First-principles data

We ran r²SCAN on a cobalt-on-nickel substitution (8-fold site) in Hf₂IrNi₃Si₄ (P4̄m2) (1 out of 12) and found that its lattice constant a is 3.741 Å, its lattice constant c is 9.821 Å, its mean distance from the doped site to its 8 nearest neighbours is 2.486 Å and its change in volume per atom is -0.043 %.

When Zn substituting for Al (site 3 of 4) in TiCo2Ni3Al4 (P4mm) (1 in 16) is calculated with r²SCAN, the lattice constant a is 2.832 Å, the lattice constant c is 14.77 Å, the mean distance from the doped site to its 8 nearest neighbours is 2.486 Å and the change in volume per atom is -0.065 %.

When a sulfur-on-selenium substitution in Sb₃Se₂ (R3̄m) (1 out of 14) is calculated with r2SCAN+D3(BJ), the lattice constant a is 4.068 Å, the lattice constant c is 28.85 Å, the mean distance from the doped site to its 3 nearest neighbours is 2.722 Å and the change in volume per atom is -0.417 %.

When a silver-on-germanium substitution (site 3 of 3) in triclinic CaGe₂O₅ (1 out of 8) is calculated with HSE06, the lattice constant a is 5.321 Å, the lattice constant b is 5.670 Å, the lattice constant c is 6.966 Å, the mean distance from the doped site to its 4 nearest neighbours is 2.010 Å and the change in volume per atom is 1.204 %.

When Sr3CoIrO6 (R-3c) is measured, a = 9.621, c = 11.154 Å (X-ray powder diffraction). When Sr₃CoIrO₆ (R3̄c) is calculated with r²SCAN, the lattice constant a is 9.618 Å and the lattice constant c is 11.01 Å.

We ran r²SCAN on Ga₂Al₅N₇ (R3m) and found that its lattice constant a is 3.116 Å and its lattice constant c is 53.45 Å.

We ran r²SCAN on Ag substituting for Sr (site 1 of 2) in SrAuP (P-6m2) (1 in 12) and found that its lattice constant a is 4.309 Å, its lattice constant c is 12.88 Å, its mean distance from the doped site to its 12 nearest neighbours is 3.320 Å and its change in volume per atom is -0.569 %.

We ran r²SCAN on As substituting for N (next to 2 Ga and 4 Sc) in Sc2InGaN4 (Pmmm) (1 in 16) and found that its lattice constant a is 3.237 Å, its lattice constant b is 4.529 Å, its lattice constant c is 6.461 Å, its mean distance from the doped site to its 6 nearest neighbours is 2.445 Å and its change in volume per atom is 5.207 %.

When a cobalt-on-platinum substitution in MnPtCu₂ (P4/mmm) (1 out of 8) is calculated with r²SCAN, the lattice constant a is 3.734 Å, the lattice constant c is 3.761 Å, the mean distance from the doped site to its 12 nearest neighbours is 2.604 Å and the change in volume per atom is -1.210 %.

We ran r²SCAN on CaTiNbIr2 (I-4m2) and found that its lattice constant a is 4.361 Å and its lattice constant c is 10.53 Å.

When N substituting for O in Nb2O2F3 (C2/c) (1 in 8) is calculated with r²SCAN, the lattice constant a is 12.96 Å, the lattice constant b is 5.148 Å, the lattice constant c is 5.722 Å, the mean distance from the doped site to its 3 nearest neighbours is 1.983 Å and the change in volume per atom is -0.055 %.

When a (100)-oriented slab of Na₂Tl₃Br₅ (thickness t ≈ 13 Å (ordered-cell indices)) is calculated with PBEsol, the lattice constant a is 4.445 Å, the lattice constant b is 11.18 Å, the mean distance to the nearest neighbour is 2.970 Å and the height between the outermost atoms is 11.37 Å.

When TlHfS₂F (P2₁/m) is calculated with HSE06, the lattice constant a is 7.996 Å, the lattice constant b is 3.694 Å, the lattice constant c is 8.631 Å, the density is 6.345 g/cm³, the mean distance to the nearest neighbour is 2.396 Å and the β of the conventional cell is 106.9 °.

We ran PBEsol on a (100) film of Ta7Mo (about 9 Å thick ({110} on the underlying cubic axes)) and found that its lattice constant a is 4.606 Å, its lattice constant b is 13.06 Å, its mean distance to the nearest neighbour is 2.717 Å and its height between the outermost atoms is 6.887 Å.

We ran r²SCAN on ordered AgTe₀.₅S₀.₅ (Cmc2₁) and found that its lattice constant a is 4.545 Å, its lattice constant b is 10.39 Å, its lattice constant c is 8.431 Å, its density is 6.261 g/cm³, its mean distance to the nearest neighbour is 2.544 Å and its shortest distance between two atoms is 2.535 Å.

We ran r²SCAN on Te substituting for In in In2Si2O7 (Fd-3m) (1 in 8) and found that its lattice constant a is 9.509 Å and its change in volume per atom is 2.460 %.

When a tin-on-aluminum substitution in Ru₂CoCu₄Al (R3m) (1 out of 4) is calculated with r²SCAN, the lattice constant a is 4.141 Å, the lattice constant c is 20.39 Å, the mean distance from the doped site to its 14 nearest neighbours is 2.771 Å and the change in volume per atom is 1.880 %.

We ran r²SCAN on Ru substituting for Fe in WFeCo2 (P4/mmm) (1 in 8) and found that its lattice constant a is 3.545 Å, its lattice constant c is 3.633 Å, its mean distance from the doped site to its 12 nearest neighbours is 2.563 Å and its change in volume per atom is 1.136 %.

When Rb2TeO2F4 (I4/m) is calculated with r²SCAN, the lattice constant a is 5.932 Å and the lattice constant c is 9.843 Å.

When Cd₈S₄SeTe₃ (P1) is calculated with r²SCAN, the lattice constant a is 4.362 Å, the lattice constant b is 8.358 Å and the lattice constant c is 13.54 Å.

When a tantalum-on-scandium substitution in ScCu₅ (F4̄3m) (1 out of 4) is calculated with r²SCAN, the lattice constant a is 6.786 Å, the mean distance from the doped site to its 16 nearest neighbours is 2.804 Å and the change in volume per atom is -1.210 %.

We ran r²SCAN on CdHgSeTe (Pmc2₁) and found that its lattice constant a is 4.504 Å, its lattice constant b is 7.762 Å and its lattice constant c is 7.369 Å.

When a gallium-on-tin substitution in SrMgAlSn₂ (I4̄m2) (1 out of 10) is calculated with r²SCAN, the lattice constant a is 4.553 Å, the lattice constant c is 12.80 Å, the mean distance from the doped site to its 5 nearest neighbours is 2.717 Å and the change in volume per atom is -2.075 %.

When a bromine-on-chlorine substitution in ZrICl (C2/m) (8.33% Br doping) is calculated with r2SCAN+D3(BJ), the lattice constant a is 14.90 Å, the lattice constant b is 3.578 Å, the lattice constant c is 6.406 Å, the mean distance from the doped site to its 3 nearest neighbours is 2.811 Å and the change in volume per atom is 0.656 %.

When La2Y3LuO9 (P3m1) is calculated with r²SCAN, the lattice constant a is 3.741 Å and the lattice constant c is 17.78 Å.

When a titanium-on-manganese substitution in Mn₂Ga₅ (P4/mbm) (1 out of 12) is calculated with PBEsol, the lattice constant a is 8.694 Å, the lattice constant c is 2.657 Å, the mean distance from the doped site to its 12 nearest neighbours is 2.668 Å and the change in volume per atom is 1.331 %.

When RbAg₃Te₂ (P3̄m1) is calculated with HSE06, the lattice constant a is 6.101 Å and the lattice constant c is 7.151 Å.

When Mn₂Ge (I4/mmm) is calculated with PBEsol, the lattice constant a is 3.516 Å and the lattice constant c is 12.29 Å.

We ran r²SCAN on Si substituting for Fe in B2 CoFe (Pm-3m) (1 in 16) and found that its lattice constant a is 2.834 Å, its mean distance from the doped site to its 8 nearest neighbours is 2.450 Å and its change in volume per atom is -0.436 %.

We ran r²SCAN on a tellurium-on-selenium substitution (site 2 of 6) in Cd₄SiSe₆ (Cc) (1 out of 24) and found that its lattice constant a is 13.01 Å, its lattice constant b is 7.443 Å, its lattice constant c is 13.04 Å, its mean distance from the doped site to its nearest neighbour is 2.488 Å and its change in volume per atom is 0.968 %.

When a manganese-on-iridium substitution in CeIrIn₅ (P4/mmm) (1 out of 4) is calculated with PBEsol, the lattice constant a is 4.651 Å, the lattice constant c is 7.411 Å, the mean distance from the doped site to its 8 nearest neighbours is 2.737 Å and the change in volume per atom is 0.170 %.

We ran r²SCAN on rubidium tellurate (Rb₂TeO₄) (I4/mmm) and found that its lattice constant a is 4.008 Å and its lattice constant c is 14.06 Å.